Calculated properties

Crystal & Symmetry & Case & Theory & Remark & Result & observed \\
\hline
ZnP2 (zinc diphosphide) & R3m, No. 160 & +0.5% biaxial strain in the (11-20) plane & DFT (LDA) & - & volume 15.1 Å³/atom & unstrained ZnP2 (P43212): volume = 19.82 Å³/atom (diffraction) \\
Ta2W4Mo & R-3m & +2.4% uniaxial strain along [0001] & EAM (force field) & - & volume 16.5 Å³/atom & - \\
RuScNa2O6 & P4/mmm, No. 123 & P4/mmm order with 33% unlike pairs & vdW-DF & doubtful: it includes the strain energy of another functional's geometry & energy relative to the Fm-3m order 129.5 meV/atom & - \\
Ba2Ca2Zn2AsPBi2 & Cm, No. 8 & at 4.5 GPa & DFT-PBEsol & - & volume 26.1 Å³/atom & - \\
B1 scandium nitride & - & - & DFT-PBEsol & - & volume 11.1 Å³/atom & volume = 11.46 Å³/atom (diffraction) \\
PF3 (phosphorus trifluoride) & Ama2, No. 40 & - & HSEsol & doubtful: the result may owe much to the strain of another method's geometry & reflectance at 589 nm 3.099 %; refractive index at 589 nm 1.427; refractive index at 193 nm 1.631; extinction coefficient at 193 nm 0.000 & - \\
Mo2PbSrO8 & I-4, No. 82 & - & DFT-PBEsol & - & energy of formation -2.26 eV/atom & - \\
In4AuAg & P-6m2, No. 187 & - & HISS & - & calculated band gap 0.00 eV & - \\